First-principles data

crystal & symmetry & case & functional & remark & result & observed \\
\hline
monoclinic CrIBr$_2$ & C2 & AFM stacking of FM (001) layers & LDA & - & net magnetic moment μ 0.00 μ_B/atom & - \\
rhombohedral InLu$_3$O$_6$ & R$\bar{3}$ & - & GGA-PBEsol & - & calculated energy gap 3.10 eV & - \\
Ca3Mg6BiSb2As3 & P31m & - & GW (G0W0@r2SCAN) & - & calculated energy gap 1.94 eV & - \\
tetragonal MoTa$_7$ & I4/mmm & +0.5% isotropic strain within the (001) plane & EAM (force field) & - & E(ε) − E(0) 0.656 meV atom⁻¹; average of the two in-plane principal stresses (tension taken as positive) 1.190 GPa & - \\
Hf4SnS8Te2 & P3m1 & - & GGA-PBEsol & - & DOS near E$_F$ (about ±0.4 eV) 0.285 states/eV per atom & - \\
rhombohedral ZrTeFI & R3m & - & LDA & - & mean atomic volume 23.2 Å³ per atom & - \\
orthorhombic RuCrV$_6$ & Cmmm & pressurized to 20 GPa & SevenNet-l3i5 (machine-learned potential) & - & mean atomic volume 12.2 Å³ per atom & - \\
trigonal InNi$_2$PdSb & P3m1 & - & vdW-DF-cx & - & mean atomic volume 16.4 Å³ per atom & - \\
tetragonal Ni$_2$TaMg & P4/mmm & - & SevenNet-l3i5 (machine-learned potential) & - & enthalpy of formation -0.24 eV/atom & - \\
tetragonal LaVO4 & I41/amd & +1% uniaxial strain along [100] & TPSS & doubtful & hole conductivity effective mass (directional harmonic mean) 1.555 m_e & - \\
WSBr4 & P-1 & at 1 GPa & DD-r2SCANH & - & calculated direct band gap 2.638 eV & - \\
coesite (silica) & - & -2.4% axial strain in the [001] direction & DD-RSH-CAM & doubtful: a label or description may not fit the structure that was computed & calculated direct band gap 10.66 eV & unstrained SiO2 (P42/mnm): optical gap = 8.75 eV (single crystal, 290 K, optical absorption threshold) \\
AuAg3 & Pmm2 & - & LDA & doubtful & DOS near E$_F$ (about ±0.2 eV) 0.313 states/eV per atom; mean Fermi speed 10.48 10⁵ m/s & - \\
tetragonal AlCa$_2$O$_4$ & I4/mmm & - & SevenNet-l3i5 (machine-learned potential) & without LO-TO splitting & highest Γ-point phonon frequency 724 1/cm & - \\
trigonal antimony telluride & P$\bar{3}$m1 & +1% axial strain in the [1$\bar{1}$00] direction & SCAN+rVV10 & - & mean atomic volume 33.4 Å³ per atom & unstrained Sb2Te3 (R-3m): volume = 31.24 Å³/atom (diffraction) \\
Sc4RuCu2Zn & R-3m & - & HSE & - & DOS near E$_F$ (about ±0.2 eV) 0.513 states/eV per atom & - \\
SbOBr & P4/nmm & - & vdW-DF-cx & doubtful: it relaxed to a cell whose proportions differ from the given one's by over 8% & calculated direct band gap 1.712 eV & - \\
monoclinic Al$_2$SSe$_2$ & Cc & -0.5% axial strain in the [001] direction & GGA-PBEsol & - & conduction-band effective mass 0.22 m_e & - \\
tetragonal SnCdAg$_2$Te$_4$ & I$\bar{4}$2m & +1% axial strain in the [001] direction & HSE & - & calculated energy gap 0.56 eV & - \\
orthorhombic Sn$_2$CdPbTeSe$_3$ & Pmm2 & - & HSE & doubtful: it includes the strain energy of another functional's geometry & energy relative to the Pmmm ordering 2.170 meV atom⁻¹ & - \\
trigonal Ta$_2$SiSeTe & P3m1 & -1% axial strain in the [1$\bar{1}$00] direction & LDA & - & DOS near E$_F$ (about ±0.2 eV) 0.269 states/eV per atom & - \\
orthorhombic HgZn$_2$SSe$_2$ & Cmc2$_1$ & - & SCAN0 & - & calculated direct band gap 2.534 eV & - \\
MgMnTeO6 & P312 & at 8 GPa & LDA & not the ground state & hole conductivity effective mass (directional harmonic mean) 2.729 m_e; maximum local spin moment 2.544 μB & - \\
In4BP5 & I-4m2 & - & r²SCAN & doubtful & conduction-band effective mass 0.16 m_e & - \\
rhombohedral Sb$_3$Se$_4$ & R$\bar{3}$m & -3.6% strain along [11$\bar{2}$0], no Poisson relaxation & HSE06+D3(BJ) & - & DOS near E$_F$ (about ±0.2 eV) 0.289 states/eV per atom & - \\
CaRhAs & P42/mmc & - & GGA-PBEsol & - & DOS near E$_F$ (about ±0.2 eV) 0.662 states/eV per atom & - \\
AgCuS & Ima2 & - & r2SCAN+D3(BJ) & - & photon energy at which the absorption coefficient reaches 10 μm⁻¹ 1.875 eV; reflectivity at 589 nm 34.45 %; n at 589 nm 3.662; k (589 nm) 0.784; n at 193 nm 1.952; k (193 nm) 1.534 & - \\
monoclinic SnSc$_2$GeSb$_2$Te$_8$ & Pm & - & SevenNet-0 (machine-learned potential) & doubtful: it includes the strain energy of another functional's geometry & enthalpy of formation -0.56 eV/atom & - \\
orthorhombic Cu$_4$AgPt$_3$ & Pmm2 & - & LDA & doubtful: it includes the strain energy of another functional's geometry & enthalpy of formation -0.05 eV/atom & - \\
rhombohedral Al$_2$Sc$_2$YN$_5$ & R3m & -3% isotropic strain within the (0001) plane & SevenNet-0 (machine-learned potential) & - & E(ε) − E(0) 28.43 meV atom⁻¹; average of the two in-plane principal stresses (tension taken as positive) -14.39 GPa & - \\
SrCu2GeSb2 & P-3m1 & +2% biaxial strain in the (0001) plane & WC & - & DOS near E$_F$ (about ±0.2 eV) 0.147 states/eV per atom & - \\
Ba2Ca2AsBiS & I4mm & - & MACE-MPA-0+D3(BJ) (machine-learned potential) & - & softest optical mode frequency at q = 0 (negative if unstable) 37.17 1/cm & - \\